Calculated properties

formula; space group; system; theory; remark; calculated band gap [eV]; observed
Ga2SeS; -; sheet; HSE06@PBE; -; 2.87; -
Ni4Mo3W; P-6m2, no. 187; lattice fixed to that of WMo3Ru4; LDA; -; 0.00; -
PtZrS4; P2/m, no. 10; (100) in-plane biaxial strain of -2%; GW (G0W0@PBEsol); -; 1.10; -
GaAl3O6; R3; -; HSE06@PBE; -; 7.06; GaAl3O6 (alloy, R-3c): band gap = 7.88 eV (film, XPS energy-loss onset)
Al4SbAs3; P-43m, no. 215; -; SCAN; -; 1.04; -
RbCd2AsTe; I-4m2; -; mBJ; doubtful: so small a gap may close between the k-points; 0.04; -
Sc2YLuO6; P3m1; -; PBEsol; -; 3.63; -
WMo3O12; Pm; +0.5% biaxial strain in the (001) plane; PBE0; -; 3.44; -
ZnCu2Ni; P4/mmm, no. 123; uniaxial strain ε = -0.8% along [110]; PBE; -; 0.00; -
Sn2PbBaSe6; P4/mmm, no. 123; -; PBE; -; 0.00; -
AlBN2; P-4m2, no. 115; -; HSE06@PBE; -; 4.46; -
HfW2S3Se3; -; 2D sheet; GLLB-SC; -; 0.84; -